CeThSi4 in I-4m2 by DFT (r2SCAN) → shear modulus μ 40 GPa, Young modulus 105 GPa
C6Te2F12 (110) surface in P2_1/c by r2SCAN+rVV10 → surface energy σ 0.14 J/m²
SiSe in Cmc21 by an optimally tuned hybrid (PBE-based, with a spin-orbit correction) → calculated optimally tuned hybrid-functional separation between the lowest direct gap and the fundamental gap 0.10 eV
Ti2MoHg in P4/mmm by DFT (r2SCAN) → net spin moment 0.00 μB per atom
CdC5N4H5Cl3 in P2_1/c by r2SCAN+rVV10 → shear modulus μ 8 GPa, Young modulus 21 GPa
YMn2B6 in Immm by DFT (r2SCAN) → shear modulus μ 179 GPa, Young modulus 416 GPa
ZnFeCrO4 in Imma by r2SCAN+U → largest site-resolved magnetic moment 4.00 μB, magnetization 0.32 T, energy of the lowest non-ferromagnetic order relative to the ferromagnetic state -39 meV per magnetic atom
PtGaO4 in I4_1md by DFT (r2SCAN) → shear modulus μ 91 GPa, Young modulus 242 GPa
TaW2Si6 in C222 by DFT (r2SCAN) → formation energy from the elements -0.31 eV atom⁻¹
Pm2Ga2Se in R-3m by HSE06+D3 (remark: 4f moments left out) → net spin moment 0.00 μB per atom
Ag2Cd3Cl8 in R-3m by hybrid DFT (HSE06) → calculated bandgap 3.73 eV
Ca2Ge2As3P in C2 by hybrid DFT (HSE06) → calculated bandgap 1.20 eV
RhGeTe4 in C2/m by r2SCAN+D4 → net spin moment 0.00 μB per atom
ZnMoO4 in P-1, start: r²SCAN by G0W0@r2SCAN → minimum direct gap from r²SCAN-based G₀W₀ 6.23 eV, energy of the minimum direct gap above E_g in r²SCAN-based G₀W₀ 0.04 eV; vs experimental value: optical gap 3.96 eV (roughly, as the cut-off of a 2 mm thickness, at an unstated temperature, by optical transmission, on a single crystal)
palladium dioxide in P-3m1 by DFT (r2SCAN) → calculated minimum direct energy gap 1.78 eV
Ni2AsTe2 in P63/mmc by rev-vdW-DF2 → calculated density 7.62 g/cc, formation energy with respect to competing phases 8 meV/atom, electronic DOS g(E_F) 0.68 per eV per atom
Y6Ir5 in I4/mmm by DFT (r2SCAN) → volume per atom 21.6 Å^3/atom
KAg3Te2 in P-1 by r2SCAN+rVV10 → volume per atom 27.1 Å^3/atom; vs experimental value: KAg3Te2 (C2/m): volume 27.66 Å³/atom (diffraction)
Ni2Ga in P6_3/mmc by DFT (r2SCAN) → calculated density 9.05 g/cc, formation energy with respect to competing phases 32 meV/atom, cohesive energy per atom 4.33 eV atom⁻¹, electronic DOS g(E_F) 0.39 per eV per atom
UTc2Ni in I4/mmm by DFT (r2SCAN) (remark: the magnetic order is undecided) → net spin moment 0.00 μB per atom
Ta5NbC6 in C2/m by DFT (r2SCAN) → shear modulus μ 229 GPa, Young modulus 560 GPa
ordered Sr3.5Ca0.5Ti3IrO12 in P2 by hybrid DFT (HSE06) → formation energy from the elements -2.87 eV atom⁻¹
Sc15HfW16N48 in P1 by DFT (r2SCAN) → volume per atom 11.6 Å^3/atom
molybdenum mononitride in P6_3/mmc by DFT (r2SCAN) → formation energy from the elements -0.50 eV atom⁻¹; vs experimental value: MoN (phase not stated): formation enthalpy -70 kJ/mol